Calculated properties

## CuSn3O4, 2D sheet
PBEsol+D3 results
magnetization M: 0.01 μ_B/atom

## Ta3NbO10 in No. 38, under 4.5 GPa pressure
PET-MAD-S 1.6 (machine-learned potential) results
remark: without LO-TO splitting
ω_max(Γ): 1034 cm⁻¹

## Ag5InAsO6 in No. 149, biaxially strained by +0.5% in the (0001) plane
SevenNet-0 (machine-learned potential) results
strain-induced change in total energy: 0.401 meV per atom
average in-plane stress (tensile positive): 0.900 GPa

## LiInO2 in No. 141, under biaxial strain of +2.4% in the (001) plane, other dimensions fixed
PBE+D3(BJ) results
computed minimum vertical band gap: 2.164 eV

## CsAlSiO4 in No. 173
SevenNet-l3i5 (machine-learned potential) results
VRH shear modulus G: 43.96 GPa
E_VRH: 108.3 GPa
elastic constant C11: 110.6 GPa
elastic constant C12: 33.34 GPa
elastic constant C13: 37.81 GPa
elastic constant C33: 182.2 GPa

## TaWCo6 in No. 187, biaxially strained by +1.5% in the (0001) plane
MACE-MPA-0 (machine-learned potential) results
strain-induced change in total energy: 7.685 meV per atom
average in-plane stress (tensile positive): 6.732 GPa

## MgCdC12 in No. 191
PET-MAD-S 1.6 (machine-learned potential) results
volume per atom: 11.8 Å³ per atom

## perovskite KMgF3, uniaxial strain ε = -1.5% along [110]
GGA-PBEsol results
lowest optical-branch frequency at the BZ center (negative for an imaginary mode): 143.8 cm⁻¹
average ε∞: 2.101
n_avg (long-wavelength limit, mean over directions): 1.449
lab value: unstrained KMgF3 (Pm-3m): electronic permittivity 1.85 (single crystal, infrared reflectivity at room temperature), refractive index 1.404 (powder, at 589 nm, grain immersion)

## Mg2CdZnO4 in No. 12
GGA-PBEsol results
volume per atom: 10.5 Å³ per atom

## GeS, 2D sheet
GGA-PBEsol results
E_vac − E_VBM: 4.61 eV

## cubic perovskite BaMoO3
GGA-PBE results
lattice parameter a: 4.060 Å
ρ_calc: 6.979 g/cm³
mean nearest-neighbour distance: 2.198 Å
shortest Mo nearest-neighbour distance: 2.030 Å
longest Mo–neighbour distance in the first coordination sphere: 2.030 Å
lab value: a = 4.04 Å (perovskite type), density 7.079 g/cm³ (perovskite type, X-ray cell volume)

## InGaAl2O6 in No. 8
PBE0@PBE results
computed minimum vertical band gap: 5.305 eV